First-principles data

Crystal; Symmetry; Functional; Volume per atom [Å³/atom]; experiment
LiBH4; Pnma; vdW-DF2; 8.7; -
perovskite CaSnO3; -; LDA; 12.0; volume = 12.42 Å³/atom (diffraction)
Magnéli phase V5O9; P-1; vdW-DF2; 10.7; volume = 9.99 Å³/atom (diffraction)
NdB4; P4/mbm; PBE; 10.8; volume = 10.56 Å³/atom (diffraction)
corundum-type V2O3; R-3c; vdW-DF-cx; 9.4; volume = 9.88 Å³/atom (diffraction)
CeSn3; Pm-3m; r2SCANh; 26.7; volume = 26.14 Å³/atom (diffraction)
CsErZnTe3; Cmcm; r2SCAN0; 36.3; volume = 35.01 Å³/atom (153 K, diffraction)
thiospinel CuV2S4; -; AM05; 16.1; -
AuI; P4_2/ncm; LDA; 29.2; volume = 32.48 Å³/atom (diffraction)
antifluorite Rb2S; -; BLYP; 42.4; volume = 37.31 Å³/atom (diffraction)
K3NaSn3Se8; P4/nbm; PBE+D3; 29.6; -
Cs2HgCl4; Pnma; MS2; 37.2; volume = 35.76 Å³/atom (295 K, diffraction)
sylvanite (AgAuTe4); -; r2SCAN+D3; 28.4; volume = 27.76 Å³/atom (diffraction)
monoclinic Cu2GeS3; Cc; PBE0; 18.6; -
CdCl2-type CoCl2; -; optB88-vdW; 20.4; volume = 21.09 Å³/atom (diffraction)
Mn3Sn; P6_3/mmc; PBE0; 18.4; volume = 15.77 Å³/atom (diffraction)
BaIn2O4; P2_1/c; revPBE+D3; 15.1; volume = 14.68 Å³/atom (diffraction)
antifluorite K2Se; -; PBE; 38.7; volume = 37.69 Å³/atom (diffraction)
jeppeite (K2Ti6O13); -; HSE06; 12.6; volume = 12.73 Å³/atom (diffraction)
rutile MgF2; P42/mnm; PBE+D3; 11.1; volume = 10.87 Å³/atom (diffraction)
bowieite (Rh2S3); -; PBE+D3; 15.4; volume = 15.54 Å³/atom (diffraction)
α-Sb2Te3; -; optB88-vdW; 34.0; volume = 31.24 Å³/atom (diffraction)
hexagonal close-packed Mg; -; r2SCAN+rVV10; 22.5; volume = 23.79 Å³/atom (diffraction)
Sc5Si3; P6_3/mcm; rVV10; 19.7; -
Bi12TiO20; I23; r2SCAN0; 15.9; volume = 16.09 Å³/atom (293 K, diffraction)
Au; Fm-3m; revPBE+D3; 16.9; volume = 16.88 Å³/atom (293 K, diffraction)
CsCl-type RuGa; -; r2SCAN+rVV10; 13.4; volume = 13.64 Å³/atom (diffraction)
Ti2AlC MAX phase; -; OFR2; 13.7; -
EuF2; Fm-3m; r2SCAN+rVV10; 16.1; volume = 16.23 Å³/atom (diffraction)
Hg3AsS4Br; P6_3mc; PBE; 28.3; -
wurtzite AlN; P6_3mc; BEEF-vdW; 10.7; volume = 10.43 Å³/atom (diffraction)
K2WO4; C2/m; B3LYP; 19.3; volume = 18.36 Å³/atom (diffraction)